First-principles data

When Pb₄SSe₂Te [No. 123] (under biaxial strain of +0.5% in the (001) plane) is calculated with AM05, the atomic volume is 29.7 Å³/atom. When Hf₃ZrN₄ [No. 123] is calculated with HSE06, the atomic volume is 11.6 Å³/atom. When La₃GeS₂ [No. 164] is calculated with r²SCAN, the atomic volume is 27.6 Å³/atom. In experiments on ZrGe2 (Cmcm), the volume is 17.78 Å³/atom (diffraction). When zirconium digermanide [No. 11] is calculated with BEEF-vdW, the atomic volume is 18.6 Å³/atom.